First-principles data

[PBE+D3(BJ)] ZrSSe in P3m1, 2D slab, 3-layer stack (remark: doubtful): electron affinity = 5.2 eV
[rev-vdW-DF2] cubic perovskite BaMoO3, N at the O position, 4.17% N substitution: DOS within ~0.4 eV of EF = 0.365 states/eV per atom
[DFT (LDA)] Y2O3 (yttrium oxide) in R-3c, As at the O position, 1 of 18 replaced: mean distance between the dopant and its 4 nearest neighbours = 2.937 Å, ΔV_atom/V_atom = 6.399 %
[DFT-PBE] ordered Ta0.5Nb0.5VO5 in Pm, neutral vanadium-site vacancy (4-fold site), 28-atom simulation cell (remark: doubtful): total spin magnetic moment of the cell = 3 Bohr magnetons
[PET-MAD-S 1.6 (machine-learned potential)] VN in P63/mmc: formation energy from the elements = -1.3 eV/atom [experiment: VN (Fm-3m): formation enthalpy -217.2 kJ/mol (298 K)]
[DFT-PBEsol] TiHf2NbC4(010) surface in C2/m, slab thickness = 7.9 Å: average nearest-neighbor distance = 2.146 Å, slab thickness d between the centres of the outermost atoms = 6.308 Å, shortest nearest-neighbor distance = 2.045 Å
[DFT-PBE] Pd2Si in Pnma: DOS within ~0.4 eV of EF = 0.198 states/eV per atom
[DFT (LDA)] δ-tungsten mononitride, S at the N position, 1 of 18 replaced: DOS within ~0.4 eV of EF = 0.498 states/eV per atom
[WC] CaPd2As2, (100)-oriented film, thickness ≈ 9 Å, indices referred to the ordered cell, Sb substituted for the outermost As: DOS within ~0.2 eV of EF = 0.503 states/eV per atom
[DFT-r2SCAN] B4N2AsP in P1 (remark: doubtful: it includes the strain energy of another functional's geometry): formation energy from the elements = -0.3 eV/atom
[DFT-PBE] InGaNAs in R3m, C substituting for N, 14.3% C: lattice parameter a = 3.688 Å, c-axis length = 19.98 Å, mean distance between the dopant and its 4 nearest neighbours = 2.155 Å, ΔV_atom/V_atom = -0.883 %
[PW91] Au (gold), (111)-oriented film, approximately 12 Å thick, with Ag on the outermost Au sites: DOS within ~0.2 eV of EF = 0.281 states/eV per atom
[DFT-PBE] GaAlO3 in Cm, N substituting for O (next to 3 Ga), 5.56% N: total spin magnetic moment of the cell = 1 Bohr magnetons, largest single-site spin moment (m_max) = 0.558 Bohr magnetons
[DFT-PBEsol] Fe2Ni3 in R-3m, (10-11) surface, 4.3 Å film: DOS within ~0.2 eV of EF = 1.302 states/eV per atom, spin polarization near EF = -73.32 %, largest single-site spin moment (m_max) = 2.775 Bohr magnetons
[SevenNet-l3i5 (machine-learned potential)] CsRbBr2 in P4/mmm: incompressibility = 14 GPa
[DFT-r2SCAN] SbTiO3(11-20) surface in R3m, slab thickness = 8.5 Å: average nearest-neighbor distance = 1.916 Å, slab thickness d between the centres of the outermost atoms = 9.986 Å, shortest nearest-neighbor distance = 1.804 Å
[TPSS] diamond cubic Si in Fd-3m, (111) surface, 12.6 Å film, hydrogen-capped: electron affinity = 3.8 eV
[PET-OMat-S (machine-learned potential)] CrHf2CN2(11-20) surface in P3m1, slab thickness = 9.5 Å: surface formation energy = 2.5 J m⁻²
[DFT-PBEsol] ordered In0.5Ga0.5N(11-20) surface in R-3m, slab thickness = 6.3 Å: average nearest-neighbor distance = 2.011 Å, slab thickness d between the centres of the outermost atoms = 5.039 Å, shortest nearest-neighbor distance = 1.926 Å
[revPBE] ordered NbAs0.5P0.5(010) surface in Imm2, slab thickness = 6.8 Å: DOS within ~0.2 eV of EF = 0.641 states/eV per atom
[DFT-PBE] Ru2Pt in Immm: lattice parameter a = 2.725 Å, cell length b = 3.825 Å, c-axis length = 8.281 Å
[DFT-r2SCAN] InMnO3 in P63/mmc, neutral In antisite on the Mn site, 30 atoms per supercell, pure elements as reference (remark: not the ground state; doubtful: it includes the strain energy of another functional's geometry): formation enthalpy = 1.4 eV
[PBE+D3(BJ)] 1T-hafnium diselenide in P-3m1, Lu at the Hf position, 1 of 9 replaced: lattice parameter a = 3.738 Å, c-axis length = 6.032 Å, mean distance between the dopant and its 6 nearest neighbours = 2.754 Å, ΔV_atom/V_atom = 0.118 %
[DFT-r2SCAN] In2AlN3 in P3m1, neutral N-site vacancy (site 6 of 6), 48 atoms per supercell, pure elements as reference: formation enthalpy = 3.8 eV
[DFT-PBE] Mo in Im-3m, (111) surface, 5.4 Å film: theoretical energy band gap = 0.0 eV [experiment: bulk Mo (Im-3m): band gap 0 eV (a metal, no gap)]
[HSE06@PBE] rutile SnO2 in P42/mnm, (100) surface, 9.5 Å film: electron affinity = 6.3 eV [experiment: SnO2 (rutile, P42/mnm): electron affinity 4.5 eV (approximate, from conduction band minimum versus vacuum)]
[optB88-vdW] TaTi3Se8 in P-3m1: DOS within ~0.4 eV of EF = 0.369 states/eV per atom
[PBE+D3(BJ)] Si2GeN4 in P21/m, neutral Si-site vacancy (site 2 of 2), 42 atoms per supercell, pure elements as reference (remark: doubtful: it includes the strain energy of another functional's geometry): formation enthalpy = 11.7 eV
[DFT-PBE] Ta3Nb3C5N in C2: formation energy from the elements = -0.3 eV/atom
[DFT-PBE] Co (cobalt), (001)-oriented film, approximately 14 Å thick, with Ni on the outermost Co sites: DOS within ~0.2 eV of EF = 1.212 states/eV per atom, spin polarization near EF = -75.50 %, largest single-site spin moment (m_max) = 1.651 Bohr magnetons
[DFT (LDA)] Pt5SbSi in P4/mmm, Ir at the Pt position (11-fold site), 20% Ir substitution: DOS within ~0.4 eV of EF = 0.285 states/eV per atom
[vdW-DF-cx] ilmenite TiFeO3 in R-3, Ru at the Fe position, 1 of 8 replaced (remark: doubtful: it includes the strain energy of another functional's geometry): ΔE_sub = 1.5 eV